Q: What does PBEsol give for sulvanite Cu3NbS4?
A: The volume is 20.1 Å³ per atom.
When it is measured, the volume is 20.80 Å³/atom (294 K, diffraction).

Q: What does MACE-MPA-0 (machine-learned potential) give for BiO2 (C2/c, monoclinic) (biaxially strained by +1.5% in the (100) plane)?
A: The volume is 16.4 Å³ per atom.
In experiments on unstrained BiO2 (C2/c), the volume is 13.98 Å³/atom (diffraction).

Task: estimate the r²SCAN result for Y2Ga4ScAlN8 (Amm2, orthorhombic) (uniaxial strain ε = -1% along [001]).
Answer: volume 13.1 Å³ per atom

Task: estimate the PET-OMat-S (machine-learned potential) result for Ba2IrPtIn4 (Amm2, orthorhombic).
Answer: volume 27.5 Å³ per atom